| crystal | space group | method | volume per atom [Å3/atom] | experimental value |
|---|---|---|---|---|
| MgCl2 | P-4m2 | r2SCAN+D4 | 26.2 | MgCl2 (P-3m1): volume 22.68 Å³/atom (diffraction) |